Computed values

Y2O2Se (yttrium oxyselenide) (P-3m1), -2% uniaxial strain along [0001] by DFT (PBEsol) → V/N 16.6 Å^3/atom
ordered InAs0.5Sb0.5 (P-4m2) by DFT (PBEsol) → V/N 24.4 Å^3/atom
CsCl-type rubidium bromide, +1.5% uniaxial strain along [110] by DFT (r2SCAN) → V/N 35.4 Å^3/atom; vs lab value: unstrained RbBr (Fm-3m): volume 40.65 Å³/atom (diffraction)
NaSrGa6 (P4/mmm) by r²SCAN+D3(BJ) → V/N 20.2 Å^3/atom
TiSe (titanium(II) selenide) (Pnma), +1.6% uniaxial strain along [100] by DFT (PBEsol) → V/N 16.9 Å^3/atom; vs lab value: unstrained TiSe (Pnma): volume 17.56 Å³/atom (diffraction)
Cs3AgO (P63/mmc), -2% biaxial strain in the (10-10) plane by DFT (PBEsol) → V/N 37.3 Å^3/atom
FeOCl (P2/c), -1.5% uniaxial strain along [100] by rVV10 → V/N 16.1 Å^3/atom; vs lab value: unstrained FeOCl (Pmmn): volume 16.47 Å³/atom (diffraction)
AgGaOS (P3m1), at 5 GPa by SevenNet-l3i5 (machine-learned potential) → V/N 15.8 Å^3/atom
ordered In0.5Ga0.5Sb (R-3m) by vdW-DF-cx → V/N 26.2 Å^3/atom
ordered Hg0.2Mg0.8S (R3m) by DFT (PBEsol) → V/N 23.1 Å^3/atom
Cs5KFe2O5 (Cm) by PBE+U → V/N 26.2 Å^3/atom
Nb3AsP2 (Cm), Cm order with 42% unlike pairs by DFT (r2SCAN) → V/N 16.5 Å^3/atom
RhCo3Ni4Al8 (P4/mmm), +2.4% uniaxial strain along [001] by DFT-LDA → V/N 11.4 Å^3/atom
Sn2SSe (Pmn21) by DFT-LDA → V/N 24.3 Å^3/atom
MoReS2Se2 (P3m1) by rev-vdW-DF2 → V/N 18.8 Å^3/atom
LiCdBi (F-43m) by DFT (r2SCAN) → V/N 26.8 Å^3/atom